{"compound": "MgZn5O6 (magnesium zinc oxide)", "space_group": "#8", "method": "DFT (PBE)", "mean atomic volume [A^3/atom]": 12.4}
{"compound": "SiGe", "space_group": "Cm", "system": "+3% shear strain between [010] and [001]", "method": "HSE06@PBE", "calculated bandgap [eV]": 0.88, "experimental value": "Si0.5Ge0.5 (alloy, amorphous): optical gap = 1.45 eV (film, hydrogenated a-Si,Ge:H, about 50 at.% Ge, glow discharge, Tauc plot)"}
{"compound": "intermetallic PdCu4Al4Sn", "space_group": "#8", "system": "(001) plane strained biaxially by +1.5%, remaining dimensions unchanged", "method": "DFT (PBEsol)", "elastic strain energy [meV per atom]": 5.600, "mean in-plane normal stress in the tension-positive convention [GPa]": 4.080}
{"compound": "Zr3CN", "space_group": "#161", "system": "(10-10)-plane biaxial strain: +1%", "method": "PET-OMAD-S (machine-learned potential)", "mean atomic volume [A^3/atom]": 14.7}
{"compound": "Mo2V2Se3Te5", "system": "sheet", "method": "PBE+D3(BJ)", "unit cell dimension a [angstrom]": 3.307, "lattice parameter b [angstrom]": 6.172, "mean nearest-neighbor separation [angstrom]": 2.622, "z_max − z_min of the atomic positions [angstrom]": 10.37}
{"compound": "ZnTe", "space_group": "F-43m", "system": "+2.4% biaxial strain in the (001) plane, other dimensions held", "method": "bond-order (force field)", "lowest q = 0 optical phonon frequency ν_opt (minus sign if imaginary) [cm^-1]": 227.0}
{"compound": "InAs (indium arsenide)", "system": "(001)-plane biaxial strain: +1%", "method": "GFN1-xTB (tight binding)", "remark": "without LO-TO splitting", "highest optical phonon frequency at Γ [cm^-1]": 226, "experimental value": "unstrained InAs (F-43m): highest zone-centre phonon = 221.8 cm⁻¹ (polycrystal, 295 K, micro-Raman)"}
{"compound": "ScMg2Se3F", "space_group": "#187", "method": "WC", "mean atomic volume [A^3/atom]": 18.4}
{"compound": "Zn2SeTe", "space_group": "#31", "system": "Pm-type order, 50% pairs of dissimilar atoms", "method": "PET-OMat-S (machine-learned potential)", "E − E(P3m1 ordering) [meV per atom]": -6.524}
{"compound": "ScTeCl", "system": "atomically thin sheet", "method": "DFT (PBE)", "calculated bandgap [eV]": 2.02}
{"compound": "CdI2 (cadmium iodide)", "system": "atomically thin sheet", "method": "HSE06 hybrid DFT", "valence band maximum below the vacuum level [eV]": 6.96}
{"compound": "TiSn2SiO8", "space_group": "#156", "system": "P = 3 GPa", "method": "PBE+U", "m_e* [mₑ]": 0.83}
{"compound": "rhodochrosite (MnCO3)", "space_group": "#167", "method": "DFT (PBE)", "remark": "not the ground state", "mean atomic volume [A^3/atom]": 10.6, "experimental value": "volume = 10.28 Å³/atom (diffraction)"}
{"compound": "intermetallic NaTl", "space_group": "#123", "system": "Pm-3m atomic arrangement", "method": "PET-MAD-S 1.6 (machine-learned potential)", "mean atomic volume [A^3/atom]": 27.0, "experimental value": "NaTl (Fd-3m): volume = 26.19 Å³/atom (diffraction)"}
{"compound": "HgS (mercury sulfide)", "space_group": "#186", "system": "(0001)-plane biaxial strain: +1.5%", "method": "WC", "mean atomic volume [A^3/atom]": 26.4, "experimental value": "unstrained HgS (F-43m): volume = 25.05 Å³/atom (diffraction)"}
{"compound": "Fe", "space_group": "#225", "method": "DFT-LDA", "remark": "doubtful", "density of states N(E) averaged over approximately E_F ± 0.2 eV [states/eV per atom]": 1.599, "average band velocity magnitude at E_F [10⁵ m/s]": 3.825}
{"compound": "Ge", "system": "sheet", "method": "r2SCAN meta-GGA", "remark": "doubtful", "work function φ [eV]": 4.61}
{"compound": "Fe7Co", "space_group": "Pmmm", "method": "EAM (force field)", "lowest q = 0 optical phonon frequency ν_opt (minus sign if imaginary) [cm^-1]": 24.46}
{"compound": "AuNiB (gold nickel boride)", "space_group": "#31", "method": "DFT (PBEsol)", "mean atomic volume [A^3/atom]": 11.7}
{"compound": "lonsdaleite (C)", "space_group": "#194", "method": "rSCAN", "directionally averaged hole effective mass (harmonic mean) [mₑ]": 0.428, "experimental value": "C (diamond, Fd-3m): hole mass = 0.75 m_e (298 K)"}
{"compound": "HfPI", "space_group": "#156", "method": "GW (G₀W₀@LDA)", "calculated direct gap E_g,dir [eV]": 2.730}
{"compound": "cubic LaTiO3", "space_group": "#221", "method": "r²SCAN+rVV10", "density of states N(E) averaged over approximately E_F ± 0.2 eV [states/eV per atom]": 0.411}
{"compound": "CSi7", "space_group": "#156", "method": "rev-vdW-DF2", "remark": "doubtful: it includes the strain energy of another functional's geometry", "formation energy from the elements [eV/atom]": 0.23}
{"compound": "ScY2AlO6 (scandium yttrium aluminum oxide)", "space_group": "#146", "method": "DFT (PBEsol)", "mean atomic volume [A^3/atom]": 12.0}